Computed values

Formula; Symmetry; System; experiment; Functional; Remark; Result
Al4Ti; I4/m; -; -; HSE06; -; B_0 98 GPa
SnCdGe2P3As; P1; -; -; MACE-MPA-0 (machine-learned potential); -; B_0 39 GPa
Pb2H3Br; P-3m1; -; -; HSE06; -; theoretical VBM–CBM gap 0.00 eV
Rh3Li2NaO6; R-3; -; -; MACE-MPA-0+D3(BJ) (machine-learned potential); without LO-TO splitting; highest optical phonon frequency at Γ 488 cm⁻¹
Al5InAs3P3; P3m1; -; -; MACE-MPA-0 (machine-learned potential); -; volume 22.8 Å³/atom
Tl3AsS3; R3m; biaxial ε_∥ = -0.8%, (0001) plane; -; PBEsol; doubtful; "average high-frequency dielectric constant 11.56; directionally averaged long-wavelength refractive index 3.400"
SnZnCdMgS4; I-4; -; -; PBEsol; -; volume 24.4 Å³/atom
ZnPb4S5; I4; -; -; PBEsol; without LO-TO splitting; highest optical phonon frequency at Γ 240 cm⁻¹
In4BNP4; R3m; -; -; PBEsol; -; theoretical VBM–CBM gap 0.00 eV
LuTaO4; Cmc21; -; -; SevenNet-l3i5 (machine-learned potential); -; "arithmetic mean of the Voigt and Reuss shear moduli 53.39 GPa; VRH Young's modulus 138.6 GPa; Voigt-Reuss-Hill Poisson ratio ν_VRH 0.298; isotropic aggregate V_P 4.624 km s⁻¹; shear sound speed (polycrystalline) 2.481 km s⁻¹; Θ_D (elastic) 347.3 K"
C8H4N2Se2; P21/c; under 1 GPa; -; HSE06+D3; -; theoretical direct gap E_g,dir 3.633 eV
AsCl5; P63/mmc; -; -; rev-vdW-DF2; doubtful; reciprocal of the direction-averaged inverse hole effective mass 3.475 mₑ
PdCo2Fe; P4/mmm; -; -; EAM (force field); -; softest optical mode frequency at q = 0 (negative if unstable) 157.5 cm⁻¹
GaZnAsS; R3m; ε_biax = +1.6% in the (0001) plane, all other strains zero; -; PBEsol; -; "E_strain 4.785 meV/atom; mean biaxial stress (tension positive) 2.670 GPa"
Ga2Se2Te; I41md; biaxial ε_∥ = -0.5%, (100) plane; unstrained Ga2Se2Te (I41md): volume = 28.26 Å³/atom (diffraction); MS2; -; volume 28.8 Å³/atom
C6Br4O6Ru2; C2/m; under 8 GPa; -; GW (G0W0 from HSE06); -; theoretical VBM–CBM gap 4.59 eV
Zr4CaN5; I4/m; -; -; MS0; doubtful: it includes the strain energy of another functional's geometry; formation energy per atom -1.72 eV per atom
Tl2PdIr2FeTi2; P-4m2; same cell size and shape as Ti2FeIr2PdAl2; -; HSE06; -; net spin moment 0.16 μ_B/atom
VS2; P42/mnm; -; -; PBEsol+SOC; -; DOS within ~0.2 eV of E_F 0.776 states/eV per atom
ZnAu4Hf; F-43m; same cell size and shape as HfCu4Zn; -; PET-OMat-S (machine-learned potential); -; "arithmetic mean of the Voigt and Reuss shear moduli 125.2 GPa; VRH Young's modulus 350.1 GPa; elastic modulus C11 663.1 GPa; elastic modulus C12 525.7 GPa; elastic modulus C44 187.1 GPa; Voigt-Reuss-Hill Poisson ratio ν_VRH 0.398"
HgCd2Se2Te; P3m1; -; -; LDA; -; formation energy per atom -0.36 eV per atom
Al4Co2Sc3; P-6; ferromagnetically ordered; -; PBEsol; -; "DOS within ~0.2 eV of E_F 0.632 states/eV per atom; spin polarization near E_F -5.06 %; maximum spin magnetic moment on a single atom 0.494 Bohr magnetons"
Co3FeMn4; Pmmm; -; -; BEEF-vdW; -; net spin moment 1.89 μ_B/atom
CuW2Ti; P4mm; -; -; EAM (force field); doubtful: it relaxed to a cell whose proportions differ from the given one's by over 8%; softest optical mode frequency at q = 0 (negative if unstable) 130.1 cm⁻¹
CdTe2O5; C2/c; -; -; HSE06+BSE; -; refractive index at 589 nm including excitonic effects 2.331
W3Co2Al3; P-62m; -; -; optB88-vdW; -; formation energy per atom -0.02 eV per atom
MnTa3B4; Pmm2; -; -; r2SCAN; -; "theoretical density 12.42 g/cm3; nearest-neighbor distance averaged over all atoms 2.100 Å; a 3.103 Å; lattice parameter b 3.250 Å; unit cell dimension c 8.501 Å; avg. NN distance at the Mn site (7 neighbors) 2.346 Å"
W2Ge3; C2/m; -; -; PBEsol; -; formation energy per atom 0.17 eV per atom
Ti3B2O; C2/m; -; -; r2SCAN; -; "theoretical density 4.653 g/cm3; nearest-neighbor distance averaged over all atoms 2.197 Å; a 5.396 Å; lattice parameter b 9.355 Å; unit cell dimension c 5.432 Å; angle β between the conventional lattice vectors a and c 109.4 degrees"
MoW5Ta; Fmm2; ε_biax = -4.5% in the (001) plane, all other strains zero; -; r2SCAN; -; "DOS within ~0.2 eV of E_F 0.393 states/eV per atom; mean biaxial stress (tension positive) -38.85 GPa"
B2 MoW; Pm-3m; -; -; r2SCAN; without LO-TO splitting; highest optical phonon frequency at Γ 187 cm⁻¹
Pd2Ru3Sc6; Immm; -; -; r2SCAN+SOC; -; formation energy per atom -0.68 eV per atom